Calculated properties

According to HSE06 hybrid DFT, Cu3PS4 (Pc) has a calculated VBM–CBM gap of 0.0 eV.
According to r2SCAN meta-GGA, NaSr2SiI (P4mm) (+1% uniaxial strain along [001]) (remark: doubtful: the gap is so narrow that the bands may be crossed or inverted) has a calculated VBM–CBM gap of 0.1 eV.
At the rVV10 level, Zr4SSe4Te3 (Pm) shows a calculated VBM–CBM gap of 0.0 eV.
According to DFT (PBE), Co2Ni3CuAl6 (Cm) (uniaxial [001] strain of -3%) has a calculated VBM–CBM gap of 0.0 eV.
According to HSE06 hybrid DFT, KLiTa2O6 (R3) (+1.5% isotropic strain within the (0001) plane) has a calculated VBM–CBM gap of 4.1 eV.
According to PBE0@PBE, a nanosheet of AsSbSTe2 (strained +2% along both in-plane axes) has a calculated VBM–CBM gap of 1.6 eV.
According to DFT (PBE), Cd3Mg3S5Te (P3m1) has a calculated VBM–CBM gap of 0.3 eV.
At the PBEsol0 level, Ba3ZrTi2O9 (P4/mmm) (-2.4% isotropic strain within the (001) plane) shows a calculated VBM–CBM gap of 4.0 eV.
At the DFT-LDA level, LiBeAs (P4/nmm) (uniaxial [100] strain of -2%) shows a calculated VBM–CBM gap of 0.8 eV.
At the DFT-LDA level, CdGa2SnO6 (P-3m1) (+1% isotropic strain within the (0001) plane) shows a calculated VBM–CBM gap of 0.0 eV.
According to DFT (PBE), VWCN (R3m) has a calculated VBM–CBM gap of 0.0 eV.
At the HSE06@PBE level, NaLiBa2Sb2 (P-62m) shows a calculated VBM–CBM gap of 1.4 eV.
At the r²SCAN+rVV10 level, ZnSnO2 (P4mm) shows a calculated VBM–CBM gap of 1.7 eV.
According to HSE06 hybrid DFT, MgCdCu4Si2Se8 (Pm) (+2% biaxial strain in the (001) plane) has a calculated VBM–CBM gap of 1.7 eV.
According to B3LYP, wurtz-stannite AgCd2GaS4 has a calculated VBM–CBM gap of 2.5 eV. As measured, it has a band gap of 2.28 eV (single crystal, 297 K, optical absorption edge).
According to DFT (PBE), Si2GeO6 (C2) (+1.5% uniaxial strain along [100]) has a calculated VBM–CBM gap of 4.5 eV.
At the PBE+D3(BJ) level, AuAlSe2 (Pmn21) (uniaxial [100] strain of +1.2%) (remark: doubtful: the k-points may have missed a band edge, or a crossing of bands) shows a calculated VBM–CBM gap of 0.4 eV.
At the DFT (PBEsol) level, BaCuF4 (Cmc21) (-1% uniaxial strain along [100]) shows a calculated VBM–CBM gap of 0.0 eV.
At the PBE0@PBE level, AgLi7O4 (R-3m) shows a calculated VBM–CBM gap of 4.1 eV.
At the DFT (PBE) level, CdZnGa4O8 (F-43m) (constrained to the CdZnIn4O8 lattice) shows a calculated VBM–CBM gap of 1.0 eV.
At the GLLB-SC level, AlB5N6 (Cm) (+2.4% isotropic strain within the (001) plane) shows a calculated VBM–CBM gap of 7.5 eV.
According to PBEsol0, zinc-blende CdS (F-43m) (+0.75% biaxial strain in the (111) plane) has a calculated VBM–CBM gap of 2.6 eV. When unstrained CdS (sphalerite, F-43m) is measured, the band gap is 2.42 eV (298 K).
According to DFT (PBEsol), PdRuSi (P-62m) (+2% biaxial strain in (0001), no Poisson relaxation) has a calculated VBM–CBM gap of 0.0 eV.
At the WC level, ScAlO3 perovskite shows a calculated VBM–CBM gap of 4.7 eV.